Simulation summary

1. SnPb$_{4}$S$_{4}$Te (space group R3m): GGA-PBEsol mean atomic volume 26.7 A^3/atom
2. Al$_{5}$Co$_{4}$W (space group P4/mmm): r2SCAN+rVV10 mean atomic volume 12.0 A^3/atom
3. FeRh2S4 (space group P-1), -1% uniaxial strain along [001]: r²SCAN mean atomic volume 16.6 A^3/atom
4. AgTbLa$_{2}$ (space group I4/mmm): MACE-MPA-0 (machine-learned potential) mean atomic volume 30.8 A^3/atom
5. TaN (space group P6$_{3}$mc): r²SCAN mean atomic volume 13.0 A^3/atom [experimental value: TaN (P6/mmm): volume = 11.31 Å³/atom (diffraction)]
6. Cu$_{3}$Pt$_{2}$Mo$_{3}$ (space group R32): MACE-MPA-0 (machine-learned potential) mean atomic volume 14.6 A^3/atom
7. NiCo$_{4}$Ru (space group P3m1): DFT-LDA mean atomic volume 10.7 A^3/atom
8. Co5NiS8 (space group F-43m): GGA-PBEsol mean atomic volume 13.8 A^3/atom
9. MgCa$_{2}$GeN (space group P4/mmm): r2SCAN+SOC mean atomic volume 19.7 A^3/atom
10. YBr$_{3}$ (space group R$\bar{3}$): HSE06+D3 mean atomic volume 36.4 A^3/atom
11. A15 AuZr$_{3}$ (space group Pm$\bar{3}$n): GGA-PBEsol mean atomic volume 20.2 A^3/atom [experimental value: volume = 20.64 Å³/atom (diffraction)]
12. La3TiO4Cl5 (space group Pnma): HSE mean atomic volume 19.4 A^3/atom
13. BaAu2Al2 (space group P4/nmm), at 0.5 GPa: GGA-PBEsol mean atomic volume 22.1 A^3/atom
14. AlH$_{2}$Br (space group C2/m): rev-vdW-DF2 (remark: doubtful: it relaxed to a cell whose proportions differ from the given one's by over 8%) mean atomic volume 20.2 A^3/atom
15. Pd$_{3}$Pt$_{5}$ (space group R$\bar{3}$m): BEEF-vdW mean atomic volume 15.8 A^3/atom
16. BF$_{2}$ (space group P2$_{1}$/c), at 1 GPa: HSE06+D3 mean atomic volume 12.6 A^3/atom [experimental value: BF2 (P21/c) at ambient pressure: volume = 14.07 Å³/atom (diffraction)]
17. CuLuBaS$_{3}$ (space group Cmcm): PET-OMAD-S (machine-learned potential) mean atomic volume 21.6 A^3/atom
18. CdGeP$_{2}$ (space group Cm): PET-OMAD-S (machine-learned potential) mean atomic volume 22.7 A^3/atom [experimental value: CdGeP2 (I-42d): volume = 22.15 Å³/atom (diffraction)]
19. Mn$_{2}$LaSiN (space group Cmcm): PET-OMat-S (machine-learned potential) mean atomic volume 14.7 A^3/atom
20. LiCdInSe3 (space group Cm), +3% biaxial strain in the (010) plane: MACE-MPA-0 (machine-learned potential) mean atomic volume 29.1 A^3/atom
21. Ir$_{2}$MoTiY (space group I$\bar{4}$m2): GGA-PBEsol mean atomic volume 18.8 A^3/atom
22. Zn$_{5}$Ir$_{4}$ (space group I4/mmm): PET-OMat-S (machine-learned potential) mean atomic volume 14.4 A^3/atom
23. LaMg$_{2}$SbO$_{6}$ (space group R3): r²SCAN mean atomic volume 12.1 A^3/atom
24. NaAs$_{3}$O$_{4}$Br$_{2}$ (space group Amm2): DFT-LDA mean atomic volume 15.1 A^3/atom
25. PtSnTiSe$_{6}$ (space group P3m1), +2% uniaxial strain along [1-100]: DFT-LDA mean atomic volume 22.1 A^3/atom
26. Sn2TiPbO6 (space group P4mm): MACE-MPA-0 (machine-learned potential) (remark: doubtful: it relaxed to a cell whose proportions differ from the given one's by over 8%) mean atomic volume 14.7 A^3/atom
27. NbW4Mo2 (space group Cm), +1.5% biaxial strain in the (001) plane: r²SCAN mean atomic volume 16.4 A^3/atom
28. FeNaP (space group P4/nmm), at 1.5 GPa: r2SCAN-L mean atomic volume 15.3 A^3/atom
29. Ti2Ag (space group I4/mmm), -0.75% uniaxial strain along [100]: GGA-PBEsol mean atomic volume 16.6 A^3/atom
30. CrCs$_{4}$GeBr$_{12}$ (space group R$\bar{3}$m): MACE-MPA-0 (machine-learned potential) mean atomic volume 37.8 A^3/atom
31. Co$_{4}$MoHf$_{5}$ (space group P4/mmm): GGA-PBEsol mean atomic volume 15.6 A^3/atom
32. Hg3Cd3SSe5 (space group P3m1): r²SCAN mean atomic volume 28.7 A^3/atom